Simulation summary

We ran PET-MAD-S 1.6 (machine-learned potential) on In$_{2}$ZrF$_{6}$ (C2/m, No. 12) ([100] axis strained uniaxially by -1%) and found that its volume is 19.3 Å³ per atom. We ran LDA on ScPdGa (P$\bar{6}$m2, No. 187) and found that its volume is 16.3 Å³ per atom. We ran rev-vdW-DF2 on ordered Ba$_{0.25}$Sr$_{0.5}$Ca$_{0.25}$Se (P2/m, No. 10) and found that its volume is 31.4 Å³ per atom. When La3FeSb (P4mm) is calculated with PBEsol, the volume is 27.4 Å³ per atom. We ran revM06 on NaRhTe$_{2}$ (P$\bar{3}$m1, No. 164) and found that its volume is 25.0 Å³ per atom. When IrPt2Al2 (P-3m1) (at 5 GPa) is calculated with sX-LDA, the volume is 14.1 Å³ per atom. When RuCuBi$_{2}$O$_{6}$ (R3, No. 146) is calculated with SevenNet-l3i5 (machine-learned potential) (remark: not the ground state), the volume is 13.6 Å³ per atom. We ran HSE06 on Ca$_{2}$RhNiZn (Imm2, No. 44) (at p = 3 GPa) and found that its volume is 19.0 Å³ per atom. When Na$_{3}$ReO$_{4}$ (I$\bar{4}$2m, No. 121) is calculated with r2SCAN+D3(BJ), the volume is 13.6 Å³ per atom. We ran SevenNet-0+D3(BJ) (machine-learned potential) on SrTaF$_{7}$ (P2$_{1}$/m, No. 11) and found that its volume is 13.5 Å³ per atom. When MnRh (Pm-3m) is calculated with MS-PBEl (remark: not the ground state), the volume is 13.9 Å³ per atom. In experiments on it, the volume is 14.10 Å³/atom (diffraction). We ran PBEsol on Ca3SrTa2O9 (P63/m) and found that its volume is 14.6 Å³ per atom. When AgAu3In8 (Pm-3m) is calculated with PBEsol, the volume is 23.4 Å³ per atom. We ran r2SCAN-L on MgTaIrZn (F$\bar{4}$3m, No. 216) and found that its volume is 15.7 Å³ per atom. When HfNbTa2Ge2 (Cmcm) (at 5 GPa) is calculated with PET-MAD-S 1.6 (machine-learned potential), the volume is 17.1 Å³ per atom. We ran PBEsol on LiAg$_{3}$I$_{4}$ (I$\bar{4}$2m, No. 121) ((001)-plane biaxial strain: +1%) and found that its volume is 33.2 Å³ per atom. We ran r²SCAN on BaAg$_{2}$TiF$_{8}$ (P2/m, No. 10) ((100)-plane biaxial strain: -0.75%) and found that its volume is 15.6 Å³ per atom. When Ga2TeS (P63mc) is calculated with rVV10, the volume is 27.0 Å³ per atom. When Ga$_{4}$N$_{3}$As (P3m1, No. 156) is calculated with SevenNet-l3i5 (machine-learned potential) (remark: doubtful: it relaxed to a cell whose proportions differ from the given one's by over 8%), the volume is 13.7 Å³ per atom. We ran LDA on TiRuPtAl (P4mm, No. 99) and found that its volume is 13.9 Å³ per atom. We ran r2SCAN+SOC on LaNiSb$_{2}$ (P4/nmm, No. 129) ((110)-plane biaxial strain: +1%) and found that its volume is 24.9 Å³ per atom. When CoBiS (Pmn2$_{1}$, No. 31) ((010)-plane biaxial strain: +2.25%) is calculated with HSE06, the volume is 18.6 Å³ per atom. We ran r2SCAN+rVV10 on NbTi (Cmmm, No. 65) and found that its volume is 17.4 Å³ per atom. When ordered LaZn$_{0.5}$Cd$_{1.5}$ (P$\bar{6}$m2, No. 187) is calculated with r²SCAN, the volume is 25.8 Å³ per atom.